Simulation summary

| formula | symmetry | theory | enthalpy of formation [eV/atom] | lab value |
|---|---|---|---|---|
| Y<sub>3</sub>Pb<sub>2</sub>Ge<sub>3</sub> | Cmcm | r2SCAN+rVV10 | -0.7 | - |
| YRu2Si2 | I4/mmm | DFT-r2SCAN | -1.0 | - |
| RbH (rubidium hydride) | Cmcm | DFT-HSE06 | -0.1 | RbH (Fm-3m): formation enthalpy -52.3 kJ/mol (powder, tabulated standard enthalpy of formation) |
| CsLiTe | P4/nmm | DFT-HSE06 | -1.2 | - |
| LiSrFe4P4 | P4/mmm | DFT-PBEsol | -0.8 | - |
| SnSbSe2Cl | R3m | r2SCAN+rVV10 | -0.5 | - |
| Li<sub>4</sub>B<sub>3</sub>C | P-3m1 | r2SCAN+rVV10 | -0.2 | - |
| ordered Sn<sub>0.5</sub>Ge<sub>0.5</sub>P<sub>2</sub> | Pnma | r2SCANh | 0.0 | - |
| K2MgSnI6 | R3 | r2SCAN+rVV10 | -1.2 | - |
| Zr<sub>3</sub>Os | Fm-3m | DFT-PBE | -0.1 | - |
| Ni<sub>5</sub>Be<sub>4</sub>Si<sub>3</sub> | R-3m | DFT-PBEsol | -0.5 | - |
| Na<sub>2</sub>Zn<sub>3</sub>SnAs<sub>4</sub> | Cm | DFT-r2SCAN | -0.4 | - |